Calculated properties

Q: What does PET-MAD-S 1.6 (machine-learned potential) give for ordered In0.5Al2.5PBi2 [Cm]?
A: The volume is 29 Å3/atom.

Task: estimate the PET-OMat-S (machine-learned potential) result for Pd3Co2In2 [C2/m] (-1.5% biaxial strain in the (100) plane).
Answer: volume 15 Å3/atom

Q: What does rev-vdW-DF2 give for FeC6Ge2N6 [P-3] (at 2 GPa) (remark: doubtful: the cells may differ in a second way, such as a distortion that only some of them made, so their differences needn't come from the stated change)?
A: The volume is 14 Å3/atom.

Q: What does HSE06+D3 give for TiP2O6F2 [P-3] (at 0.5 GPa)?
A: The volume is 13 Å3/atom.

Q: What does PET-OMat-S (machine-learned potential) give for NaTlIn2Cl4 [P2/m]?
A: The volume is 31 Å3/atom.

Q: What does vdW-DF-C09 give for Ga6P4SbAs [C222]?
A: The volume is 22 Å3/atom.

Q: What does PBEsol+D4 give for CO2 [R-3m]?
A: The volume is 15 Å3/atom.
In experiments on CO2 (Pa-3), the volume is 14.82 Å³/atom (150 K, diffraction).

Q: What does PET-OMat-S (machine-learned potential) give for Ti4NiCu3 [Pmm2]?
A: The volume is 14 Å3/atom.

Q: What does vdW-DF-C09 give for ordered BaGeAs0.5P1.5 [C2] (-1.6% uniaxial strain along [001])?
A: The volume is 26 Å3/atom.

Task: estimate the DFT-PBEsol result for PbS [Pm-3m] (at 3 GPa).
Answer: volume 22 Å3/atom
Experimentally, PbS (Fm-3m) at ambient pressure has a volume of 25.98 Å³/atom (200 K, diffraction).

Q: What does BEEF-vdW give for Ir3RuCu2 [P4mm]?
A: The volume is 14 Å3/atom.

Q: What does hybrid DFT (HSE06) give for Ba2Pd6GeAs [R-3m]?
A: The volume is 22 Å3/atom.